1. CuAu-ordered Ga0.5Al0.5As: DFT-PBE (remark: without LO-TO splitting) highest zone-center phonon frequency 359 cm⁻¹
2. rock salt RbBr: DFT (LDA) calculated band gap 3.96 eV [expt.: band gap 7.4 eV (rocksalt)]
3. cubic ReO3: DFT-PBEsol (remark: without LO-TO splitting) highest zone-center phonon frequency 716 cm⁻¹
4. ordered AlAs0.5Sb0.5 (P-4m2), +1.2% uniaxial strain along [001]: DFT-HSE06 calculated smallest direct gap 1.414 eV
5. GaBAs2 (P-4m2), -2.4% biaxial strain in the (001) plane: DFT (LDA) volume 17.0 Å³ per atom
6. Li2BrCl (P4/mmm): DFT-PBEsol shear modulus (Hill average) 21.07 GPa, Young's modulus (Hill average) 51.78 GPa, highest zone-centre vibration of the computed cell 282.5 cm⁻¹, energy of mixing from LiCl and LiBr in the Fm-3m structure 15.36 meV/atom, Poisson's ratio (Hill average) 0.229, longitudinal speed of sound in a polycrystal 4.493 km/s
7. InBN2 (P-4m2): DFT-PBEsol elastic constant C13 155.2 GPa, elastic constant C33 428.6 GPa, elastic constant C44 118.6 GPa, Poisson's ratio (Hill average) 0.279, longitudinal speed of sound in a polycrystal 7.590 km/s, transverse speed of sound in a polycrystal 4.202 km/s
8. B1 SrS, +1.2% biaxial strain in the (001) plane: DFT-PBE calculated band gap 2.44 eV [expt.: unstrained SrS (Fm-3m): band gap 4.1 eV]
9. Li (Im-3m), at 3 GPa: DFT-r2SCAN density of states within about 0.2 eV of the Fermi level 0.419 states/eV per atom, mean Fermi velocity 9.191 10⁵ m/s
10. TaCu2Ga (Fm-3m): DFT-PBEsol density 11.46 g/cm³, mean distance to the nearest neighbour 2.609 Å, lattice constant a 6.026 Å, mean distance from the Cu site to its 8 nearest neighbours 2.609 Å
11. TaVC (P3m1): DFT-PBEsol (remark: without LO-TO splitting) highest zone-center phonon frequency 670 cm⁻¹
12. Cs2Sb2Al2O7 (P-3m1): DFT-PBEsol (remark: doubtful) hole mass (harmonic mean over directions) 5.681 m_e